* tetragonal CsPbBrCl2 (P4/mmm, No. 123): DFT-PBEsol reciprocal of the direction-averaged inverse hole effective mass 0.162 mₑ, G_VRH 9.55 GPa, E_Hill 25.29 GPa, highest Gamma-point phonon wavenumber of the calculated cell 125.9 1/cm, ν_VRH 0.324, longitudinal wave speed cL in a polycrystal 2.893 km/s
* rhombohedral Ga5P3As2 (R3m, No. 160), (11-20) surface, 5.9-Å-thick slab: HSE03 calculated direct gap Eg,dir 1.075 eV; vs measured: GaP0.6As0.4 (alloy, F-43m): smallest direct gap 2.16 eV (polycrystal, 1e+17 carriers per cm³, 300 K, electroreflectance)
* monoclinic Sb6SSe4Te4 (Cm, No. 8): DFT (LDA) (remark: doubtful: it includes the strain energy of another functional's geometry) formation energy -0.20 eV per atom
* monoclinic BiS2 (bismuth disulfide) (C2/m, No. 12): DFT-PBEsol calculated direct gap Eg,dir 1.162 eV
* trigonal ScGaN2 (P3m1, No. 156), neutral Va_Sc, 36-atom cell, μi = μi(pure element): DFT-PBEsol (remark: doubtful: the run may have ended in a false, metastable or unconverged electronic or spin state) formation energy 10.29 eV
* tetragonal HfTiV4H8 (I-4, No. 82): LAK D(E) averaged from about 0.4 eV below to about 0.4 eV above EF 0.441 states/eV per atom
* tetragonal rutile tin(IV) oxide, (100) surface, 11.9-Å-thick slab: PBEsol+D3 E_vac − E_CBM 6.56 eV; vs measured: SnO2 (P42/mnm): electron affinity 4.8 eV
* tetragonal BaSrTiO4 (I4mm, No. 107), neutral Va_Ba, 35-atom cell, μi = μi(pure element): MACE-MPA-0 (machine-learned potential) formation energy 6.61 eV
* TiGe2 (titanium digermanide), (010)-oriented slab, approx. thickness 11 Å, Al instead of the outermost Ge: DFT-PBEsol mean nearest-neighbour distance 2.588 angstrom, geometric thickness (center to center of the outermost atoms) 9.778 angstrom, substituent–host NN distance in the slab 2.640 angstrom
* hexagonal NaMo3Se3 (P6_3/m, No. 176), Li_Na, substitution level 1/4: DFT-PBE (remark: doubtful: it includes the strain energy of another functional's geometry) substitutional energy 0.29 eV
* SnGeO4 (I41/a): SevenNet-0+D3(BJ) (machine-learned potential) volume 10.6 A^3/atom
* BaCdPF (P4/nmm), (100) surface, 6.4 Å film: HSE06@PBE calculated direct gap Eg,dir 1.529 eV
* TiSnS4, sheet: DFT-HSE06 E_vac − E_CBM 6.18 eV
* rhombohedral Al2PAs (R3m, No. 160): MS2 calculated maximum bandgap in the neighbourhood of the Fermi energy 1.728 eV, calculated E_LUMO − E_HOMO 1.728 eV
* hexagonal RuIr (P-6m2, No. 187), (11-20) surface, 5.4-Å-thick slab: DFT-PBEsol work function 4.82 eV
* tetragonal SiS2 (I-42d), (110) surface, 13.6 Å film: DFT (LDA) E_vac − E_CBM 4.54 eV
* monoclinic GeSiO4 (Pc, No. 7), (010) surface, 5.1-Å-thick slab: DFT-PBEsol ionisation energy 8.28 eV
* monoclinic Ta2WS6 (Cm, No. 8), two-dimensional crystal, layer count 1: DFT (LDA) D(E) averaged from about 0.2 eV below to about 0.2 eV above EF 0.549 states/eV per atom
* orthorhombic HInO2 (Pmn2_1, No. 31), (100) surface, 9.9-Å-thick slab: revPBE calculated electronic band gap 1.80 eV; vs measured: HInO2 (Pmn21): optical gap 3.7 eV (at an unstated temperature, by diffuse reflectance, on a powder)
* WSTe (P-6m2), neutral W vacancy (next to 6 S), 36-atom cell: r2SCAN+rVV10 (remark: doubtful: the moment doesn't fit the electron count, so bands are partly filled on this k-mesh) calculated E_LUMO − E_HOMO 0.000 eV
* orthorhombic BAlN2 (Pmn2_1, No. 31), (010) surface, 15.1-Å-thick slab: DFT-r2SCAN ionisation energy 4.80 eV
* ZrO2 (Pnma), Hf substituting for Zr, 1 in 8: r2SCAN+rVV10 calculated maximum bandgap in the neighbourhood of the Fermi energy 4.807 eV, calculated E_LUMO − E_HOMO 4.807 eV; vs measured: undoped ZrO2 (phase not stated): band gap 5.68 eV
* Hf3As2S3 (P-62m), neutral As-on-S antisite, 24-atom cell, from the pure elements: DFT-PBEsol formation energy 2.02 eV
* LaCu2 (P6/mmm), (10-11) surface, 13.2 Å film: AM05 work function 2.76 eV